First-principles data

We ran MACE-MPA-0 (machine-learned potential) on orthorhombic tetratantalum hafnium pentacarbide (HfTa4C5) (space group Immm, orthorhombic) (remark: without LO-TO splitting) and found that its top zone-centre optical mode is 638 cm⁻¹.
We ran SevenNet-l3i5 (machine-learned potential) on rhombohedral TiSn3S8 (space group R-3m, rhombohedral) (uniaxially strained by +1% along [1-100]) and found that its V/N is 23.6 A^3/atom.
We ran RPBE on cubic manganese ditelluride (MnTe2) (space group Pa-3, cubic) and found that its magnetic moment is 0.78 μB/atom.
We ran PBEsol+D3 on monoclinic aluminum chloride (AlCl3) (space group C2/m, monoclinic) (-1% isotropic strain within the (001) plane) and found that its strain energy E_s is 2.010 meV atom⁻¹ and its average of the two in-plane principal stresses (tension taken as positive) is -1.064 GPa.
When gallium nitride (GaN) (uniaxially strained by -1% along [0001]) is calculated with DFT-PBEsol, the V/N is 11.3 A^3/atom. As measured, unstrained GaN (P63mc) has a volume of 11.52 Å³/atom (diffraction).
We ran DFT (r2SCAN) on monoclinic SnPTe3 (space group P2_1/c, monoclinic) and found that its average electron effective mass is 0.35 mₑ.
We ran DFT-PBE on tetragonal CrNi3Tl2Se4 (space group P-4m2, tetragonal) and found that its magnetic moment is 0.22 μB/atom.
We ran MACE-MPA-0 (machine-learned potential) on Fe (space group Fm-3m) and found that its v_L (polycrystal) is 4.271 km/s, its S-wave velocity of the polycrystalline material is 2.897 km/s and its Debye temperature from elastic constants is 432.5 K. As measured, Fe (Im-3m) has a longitudinal speed of sound of 5960 m/s and a transverse speed of sound of 3225 m/s (polycrystal, soft iron). As measured, Fe (α, Im-3m) has a Debye temperature of 470 K (bulk).
We ran DFT-PBEsol on tetragonal InScNiO4 (space group I4mm, tetragonal) and found that its ΔE_f is -1.71 eV per atom.
When rhombohedral MgZn4S4Se (space group R3m, rhombohedral) (+4.5% [0001] uniaxial strain, lateral dimensions fixed) is calculated with MACE-MPA-0 (machine-learned potential), the strain energy E_s is 15.31 meV atom⁻¹ and the applied uniaxial stress (σ > 0 for tension) is 4.890 GPa.
When CdZn3S4 (space group P-43m) (on the lattice of CdZn3Se4) is calculated with DFT-PBEsol, the bulk modulus B_0 is 36 GPa.
We ran DFT (r2SCAN) on rhombohedral NbSSe (space group R3m, rhombohedral) and found that its N(E) within ~0.2 eV of E_F is 0.857 states/eV per atom and its average Fermi velocity is 2.377 10⁵ m/s.
When monoclinic ZrPtSSe3 (space group Pm, monoclinic) is calculated with r²SCAN+rVV10, the calculated E_g (direct) is 0.777 eV.
When Pb2ZrGeO6 (space group Amm2) (-1.2% biaxial strain in the (100) plane) is calculated with DFT-PBE, the calculated E_g (direct) is 2.441 eV.
When Ba2YBiO6 (space group Fm-3m) (on the lattice of Ba2YNbO6) is calculated with DFT (r2SCAN), the bulk modulus B_0 is 163 GPa.
When a two-dimensional (2D) nanosheet of Tl2Ga2SSe3 is calculated with PBE+D3(BJ) (remark: doubtful), the electron affinity (EA) is 5.33 eV.
When orthorhombic Hf3SnO8 (space group Pmm2, orthorhombic) is calculated with DFT-PBE, the average electron effective mass is 0.45 mₑ.
When rhombohedral LiHNb2O6 (space group R3, rhombohedral) (external pressure of 3 GPa) is calculated with DFT-PBEsol, the relative volume change is -1.825 %.
When Al3P2As (space group Imm2) is calculated with DFT-PBE (remark: doubtful), the average electron effective mass is 0.32 mₑ.
We ran DFT (r2SCAN) on monoclinic Ta5Nb (space group P2/m, monoclinic) (+1% isotropic strain within the (001) plane) and found that its longest center-to-vertex distance in the Nb coordination polyhedron is 2.894 Å and its strain perpendicular to the (001) plane is -1.072 %.
We ran DFT (r2SCAN) on monoclinic divanadium hydride (V2H) (space group C2/m, monoclinic) and found that its N(E) within ~0.2 eV of E_F is 0.705 states/eV per atom and its average Fermi velocity is 3.475 10⁵ m/s.
We ran DFT-PBEsol on rhombohedral YZnGaO4 (space group R3m, rhombohedral) (-0.8% isotropic strain within the (10-10) plane) (remark: doubtful) and found that its hole effective mass (harmonic mean over directions) is 1.607 mₑ.
When rhombohedral K2RuCl3Br3 (space group R3m, rhombohedral) is calculated with revPBE, the magnetic moment is 0.22 μB/atom.
We ran DFT-PBEsol on beta′-ZnAg (space group Pm-3m) and found that its V/N is 15.1 A^3/atom. As measured, ZnAg (Pm-3m) has a volume of 15.72 Å³/atom (diffraction).